Task: estimate the DFT (PBEsol) result for Nb$_2$Ru$_3$Ta (P4/mmm).
Answer: single-crystal elastic constant C33 328.0 GPa, single-crystal elastic constant C44 60.78 GPa, direction-averaged Drude plasma frequency 5.439 eV, ω$_p$ (basal plane) 5.643 eV, c-axis Drude plasma frequency 5.005 eV and ρ × λ (directional average) 7.602 10⁻¹⁶ Ω m²

In experiments on CrSi2 (P6222), the C33 is 385.2 GPa (single crystal), the C44 is 149.1 GPa (single crystal), the Poisson's ratio is 0.18 and the Debye temperature is 793 K (single crystal, from elastic constants, from the single-crystal elastic constants of Nakamura).
Task: estimate the DFT (PBEsol) result for hexagonal chromium disilicide.
Answer: single-crystal elastic constant C33 439.2 GPa, single-crystal elastic constant C44 160.2 GPa, polycrystalline Poisson's ratio ν (Hill average) 0.187, polycrystalline P-wave velocity 9.167 km s⁻¹, v$_t$ (polycrystal) 5.689 km s⁻¹ and Debye temperature from elastic constants 825.1 K

Q: What does DFT (PBEsol) give for SiGe (R-3m)?
A: The single-crystal elastic constant C33 is 172.5 GPa, the single-crystal elastic constant C44 is 50.49 GPa, the polycrystalline Poisson's ratio ν (Hill average) is 0.220, the Vickers hardness (empirical model) is 8.478 GPa, the polycrystalline P-wave velocity is 6.309 km s⁻¹ and the v$_t$ (polycrystal) is 3.782 km s⁻¹.

Experimentally, ZnTe (F-43m) has a Poisson's ratio of 0.3 and a longitudinal speed of sound of 3.8 km/s (298 K). Experimentally, ZnTe (cubic, F-43m) has a Debye temperature of 225 K (single crystal).
Task: estimate the DFT (PBEsol) result for wurtzite zinc telluride.
Answer: single-crystal elastic constant C33 99.77 GPa, single-crystal elastic constant C44 19.50 GPa, polycrystalline Poisson's ratio ν (Hill average) 0.297, polycrystalline P-wave velocity 3.783 km s⁻¹, v$_t$ (polycrystal) 2.034 km s⁻¹ and Debye temperature from elastic constants 222.8 K

Q: What does DFT (PBEsol) give for Al$_2$AsP (P3m1) (+2.4% biaxial strain in the (0001) plane)?
A: The single-crystal elastic constant C33 is 143.8 GPa, the single-crystal elastic constant C44 is 34.67 GPa, the strain energy per atom is 12.95 meV per atom, the average of the two in-plane principal stresses (tension taken as positive) is 3.888 GPa, the polycrystalline Poisson's ratio ν (Hill average) is 0.251 and the polycrystalline P-wave velocity is 6.407 km s⁻¹.

Q: What does DFT (PBEsol) give for NaTaN2 (R-3m)?
A: The single-crystal elastic constant C33 is 203.0 GPa, the single-crystal elastic constant C44 is 54.35 GPa, the polycrystalline Poisson's ratio ν (Hill average) is 0.213, the polycrystalline P-wave velocity is 5.845 km s⁻¹, the v$_t$ (polycrystal) is 3.531 km s⁻¹ and the Debye temperature from elastic constants is 511.0 K.

Task: estimate the DFT (PBEsol) result for BeH$_2$ (beryllium hydride) (P3$_1$21).
Answer: single-crystal elastic constant C33 89.46 GPa, single-crystal elastic constant C44 36.71 GPa, polycrystalline P-wave velocity 8.780 km s⁻¹, v$_t$ (polycrystal) 5.507 km s⁻¹ and Debye temperature from elastic constants 933.0 K

Measurements on unstrained ZnO (P63mc) find a C44 of 42.47 GPa (single crystal, 300 K), a Poisson's ratio of 0.36 (polycrystal, 298 K) and a longitudinal speed of sound of 6.4 km/s (300 K). Measurements on unstrained ZnO (hexagonal, P63mc) find a C33 of 209.5 GPa.
Task: estimate the DFT (PBEsol) result for ZnO (zinc oxide) (+3.6% biaxial strain in the (0001) plane).
Answer: single-crystal elastic constant C33 145.2 GPa, single-crystal elastic constant C44 41.99 GPa, strain energy per atom 17.86 meV per atom, average of the two in-plane principal stresses (tension taken as positive) 7.040 GPa, polycrystalline Poisson's ratio ν (Hill average) 0.352 and polycrystalline P-wave velocity 5.636 km s⁻¹